DFT results

With GFN1-xTB (tight binding), we obtain for Al1 Ga2 In3 P6 (P3m1) (under biaxial strain of +1.2% in the (0001) plane) a volume of 24.4 Å³ per atom.
With DFT (PBEsol), we obtain for wurtzite indium nitride (remark: doubtful) a shear modulus (Hill average) of 52.80 GPa, a Young's modulus (Hill average) of 140.1 GPa, an elastic constant C11 of 212.4 GPa, an elastic constant C12 of 107.8 GPa, an elastic constant C13 of 88.13 GPa and an elastic constant C33 of 222.0 GPa. When InN (P63mc) is measured, the C12 is 104 GPa (wurtzite, 300 K). When InN (P63mc) is measured, the C11 is 225 GPa (film, grazing-incidence inelastic x-ray scattering), the C13 is 108 GPa (film, grazing-incidence inelastic x-ray scattering) and the C33 is 265 GPa (film, grazing-incidence inelastic x-ray scattering).
With DFT-LDA, we obtain for Hg1 Pb1 Se2 (P3m1) a hole mass (harmonic mean over directions) of 0.438 m_e.
Calculations on Ge3 Si5 Ti8 (Pm) (under biaxial strain of +1% in the (001) plane) with DFT (PBEsol) yield a volume of 14.8 Å³ per atom.
Calculations on ScInGa2O6 (R3) (+1.5% shear strain between [1-100] and [11-20]) with DFT (PBE) yield an electron effective mass of 0.29 electron masses.
With HSE03, we obtain for an atomically thin sheet of HfSe$_{2}$ (hafnium diselenide) (at the lattice parameters of HfS$_{2}$) a calculated smallest direct gap of 1.960 eV.
With vdW-DF-cx, we obtain for S4 Sb1 V1 (P3m1) (remark: doubtful: it includes the strain energy of another functional's geometry) a formation energy of -0.57 eV per atom.
Calculations on CdMnS2 (Cm) with DFT (PBE) (remark: doubtful: it includes the strain energy of another functional's geometry) yield a formation energy of -0.57 eV per atom.
Calculations on an atomically thin sheet of S1 Se1 W1 with HSE06@PBE (remark: doubtful) yield an electron affinity of 3.73 eV.
Calculations on BaCaW2O8 (I-4) with HSE06@PBE yield a calculated band gap of 6.12 eV.
Calculations on Ag1 Co3 Cu1 In1 (P-6m2) (under an applied pressure of 2.5 GPa) with WC yield a magnetic moment of 0.69 μB per atom.
Calculations on Hf2ZrCN2 (Imm2) (+2% biaxial strain in the (001) plane) with DFT (PBEsol) yield a density of states within about 0.2 eV of the Fermi level of 0.262 states/eV per atom.
With DFT (PBEsol), we obtain for Ge1 N4 Si2 (Cc) (uniaxially strained by -1% along [001]) a longest distance from N to its first shell of neighbours of 1.847 Å and a mean transverse strain of 0.190 %.
With DFT (PBEsol), we obtain for FePt (R-3m) a density of states within about 0.2 eV of the Fermi level of 0.769 states/eV per atom, a mean Fermi velocity of 4.398 10⁵ m/s, a spin polarisation near the Fermi level of -49.84 % and a largest spin moment on one atom of 2.842 μB. As measured, FePt (CuAuI type, P4/mmm) has an ordered moment of 2.8 μB (for Fe, 300 K, atomically ordered).
With DFT (PBEsol), we obtain for wurtzite magnesium sulfide a lowest optical phonon at the zone centre (negative if imaginary) of 85.13 cm⁻¹, a mean electronic relative permittivity of 4.139, a long-wavelength refractive index (mean over directions) of 2.034 and a birefringence (extraordinary less ordinary index) of 0.029. As measured, MgS (Fm-3m) has a refractive index of 2.271 (at 589 nm, 298 K). As measured, MgS (rock salt, Fm-3m) has an electronic permittivity of 5.1.
With MACE-MPA-0 (machine-learned potential), we obtain for Hf2 La1 O6 Rb1 (P4/mmm) a shear modulus (Hill average) of 93.66 GPa, a Young's modulus (Hill average) of 237.6 GPa, an elastic constant C11 of 304.1 GPa, an elastic constant C12 of 88.71 GPa, an elastic constant C13 of 102.8 GPa and an elastic constant C33 of 345.5 GPa.